DFT results

When AuCu2(110) in I4/mmm, no. 139 (6.5-Å-thick slab) is calculated with MACE-MPA-0 (machine-learned potential), the surface energy σ is 0.94 J/m2.

When VW2GeSi5(010) in Fmm2, no. 42 (13.6-Å-thick slab) is calculated with HSE06, the density of states within about 0.2 eV of the Fermi energy is 0.348 states/eV per atom.

When neutral F at an interstitial site in ordered Ga0.2Al0.8N in Cm, no. 8 (simulation box of 50 atoms) is calculated with DD-RSH-CAM, the computed electronic gap between occupied and empty levels is 0.000 eV and the highest spin moment of any atom is 0.186 Bohr magnetons.

We ran HSE06 on P on the O site (3-fold site) in zinc orthostannate (Zn2SnO4) in Cmmm, no. 65 (1 out of 16) (remark: doubtful: it includes the strain energy of another functional's geometry) and found that its ΔE_sub is 4.84 eV.

When a neutral Ga-on-Al antisite in Ga3AlN4 in Pmm2 (32-atom cell) is calculated with r2SCAN+rVV10, the computed widest band gap in the vicinity of the Fermi level is 2.633 eV and the computed electronic gap between occupied and empty levels is 2.633 eV. Experiment gives Ga3AlN4 (alloy, P63mc) a band gap of 3.95 eV (film, 106 nm, 300 K, spectroscopic ellipsometry).

When BaIrSnGe(100) in P4/nmm, no. 129 (4.2-Å-thick slab) is calculated with PET-MAD-S 1.6 (machine-learned potential), the surface energy σ is 0.74 J/m2.

When a neutral Tb vacancy defect in TbFe2Si2 in I4/mmm, no. 139 (simulation box of 25 atoms) is calculated with PBEsol+DMFT (remark: not the ground state), the largest local d moment surviving at long times in the paramagnet is 0.480 Bohr magnetons and the maximum short-time (τ = 0) d-shell moment is 1.757 Bohr magnetons.

When ordered In0.25Ga0.75P in Amm2, no. 38 is calculated with HSE06, the computed widest band gap in the vicinity of the Fermi level is 1.900 eV and the computed electronic gap between occupied and empty levels is 1.900 eV.